Janus SnSSe (space group P3m1), +2% biaxial strain in the (0001) plane by HSE06 => computed bandgap energy 1.30 eV; vs measured: SnSSe (alloy, P-3m1): band gap 1.59 eV (nanostructure, diffuse reflectance)